## Hf3W3C5 (Cm)
SCAN results
computed band gap: 0.00 eV

## Zr2Ni (I4/mcm, no. 140), P = 1.5 GPa
DFT (PBEsol) results
density of electronic states g(E) within roughly 0.2 eV on either side of the Fermi level: 1.012 states/eV per atom
m.p.: 1336 K
experimental value: Zr2Ni (I4/mcm) at ambient pressure: melting point = 1393 K

## AlB2N3 (P-6m2, no. 187)
PBE+D3(BJ) results
density of electronic states g(E) within roughly 0.4 eV on either side of the Fermi level: 0.096 states/eV per atom

## ordered InSb0.5As0.5 (P-4m2, no. 115), ε_biax = +2% in the (001) plane
DFT (PBEsol) results
strain-induced change in total energy: 3.975 meV per atom
mean in-plane stress σ_∥ (positive = tensile): 1.166 GPa

## AuSi4 (Ccce, no. 68), P = 10 GPa
DFT (PBEsol) results
volume: 14.8 A^3/atom

## tungsten(VI) sulfide (P6/mmm, no. 191)
PET-OMat-S (machine-learned potential) results
volume: 27.7 A^3/atom

## TiSnO4 (I-4m2, no. 119)
MACE-MPA-0 (machine-learned potential) results
volume: 13.0 A^3/atom

## cubic K3Sb (Fm-3m)
DFT-LDA results
remark: without LO-TO splitting
highest-frequency Γ mode without LO–TO splitting: 122 cm^-1

## indium oxide chloride, free-standing 2D crystal, +2.4% in-plane biaxial strain
HSE06 hybrid DFT results
computed band gap: 3.80 eV

## VNbCSi (R3m, no. 160), ε_biax = -1.5% in the (0001) plane
r2SCAN meta-GGA results
density of electronic states g(E) within roughly 0.2 eV on either side of the Fermi level: 0.906 states/eV per atom
mean magnitude of the group velocity on the Fermi surface: 3.401 10⁵ m/s

## ordered W0.5Mo0.5Te2 (P-6m2, no. 187)
DFT-LDA results
computed band gap: 0.68 eV

## ordered Cs0.5Rb0.5H (P4/mmm, no. 123)
DFT (PBEsol) results
bulk modulus K: 15 GPa

## PdNiTe4 (P2/m, no. 10), +1.5% shear deformation between [010] and [100]
PBE+D3(BJ) results
density of electronic states g(E) within roughly 0.2 eV on either side of the Fermi level: 0.485 states/eV per atom
strain-induced change in total energy: 0.596 meV per atom
σ_shear: 0.546 GPa

## PbSnSSe (R3m, no. 160)
DFT (PBEsol) results
volume: 26.0 A^3/atom

## ZnTeO4 (F-43m, no. 216)
DFT (PBEsol) results
average electron effective mass: 0.28 m_e

## ordered Sc0.5Al0.5NO4 (C2, no. 5), in the GaAlN2O8 lattice
revPBE results
computed lowest direct bandgap: 3.812 eV

## Gd4FeGa6Ge6 (Im-3m, no. 229)
PBE+U results
largest on-site spin moment: 6.910 μB

## InScN2 (P3m1)
DFT (PBE) results
average electron effective mass: 0.20 m_e

## SrMn3Cr4O12 (Im-3, no. 204)
PBE+U results
volume: 10.6 A^3/atom

## LiIn5Se8 (F-43m, no. 216)
r2SCAN meta-GGA results
volume: 26.1 A^3/atom

## HfTa3Cr2C6 (C2, no. 5), spin-unpolarized
DFT (PBEsol) results
lattice parameter a: 5.374 Å
b lattice parameter: 9.169 Å
c-axis lattice parameter: 5.370 Å
volumetric mass density: 11.96 g/cm³
mean nearest-neighbour distance: 2.093 Å

## ScHf2TaO8 (I-4, no. 82), ε_biax = +3% in the (001) plane
DFT (PBEsol) results
remark: without LO-TO splitting
highest-frequency Γ mode without LO–TO splitting: 769 cm^-1

## KLaZrNbO6 (F-43m)
DFT (PBE) results
density of electronic states g(E) within roughly 0.2 eV on either side of the Fermi level: 0.267 states/eV per atom

## ordered Ge1.5Si1.5N4 (C2, no. 5), ε_biax = +2.4% in the (010) plane
DFT (PBE) results
volume: 10.9 A^3/atom

## ordered Zn0.25Cd0.75O (P-43m, no. 215), uniaxially strained by +0.75% along [001]
PBEsol+D3 results
strain-induced change in total energy: 0.014 meV per atom
σ (uniaxial, tension positive): 0.066 GPa

## ordered AuGa0.5Al1.5 (Pmmm, no. 47), P = 3 GPa
revPBE results
density of electronic states g(E) within roughly 0.2 eV on either side of the Fermi level: 0.394 states/eV per atom

## ordered Sc0.5Ga0.5YN2 (P-42m, no. 111)
DFT (PBEsol) results
Debye temperature (elastic): 353.8 K

## Ta3WS8 (Imm2, no. 44)
PBE+D3(BJ) results
volume: 18.1 A^3/atom

## cubic SrSnO3 (Pm-3m)
RPBE results
remark: doubtful: it includes the strain energy of another functional's geometry
E_f: -1.98 eV atom⁻¹

## PbSrTa2O6 (P4/mmm, no. 123), (110) in-plane biaxial strain of +1.5%, no out-of-plane cell relaxation
r2SCAN meta-GGA results
mean nearest-neighbour distance: 2.201 Å
shortest center-to-vertex distance in the O coordination polyhedron: 2.033 Å
distance from O to its farthest first-shell neighbor: 2.083 Å

## Mg3Hg3Se5S (Cm, no. 8), ε_biax = +0.5% in the (001) plane
DFT (PBE) results
distance from Mg to its farthest first-shell neighbor: 2.629 Å
ε_zz (z normal to the (001) plane): -0.409 %

## vacancy-ordered double perovskite cesium chlorostannate
DFT (PBE) results
average electron effective mass: 0.67 m_e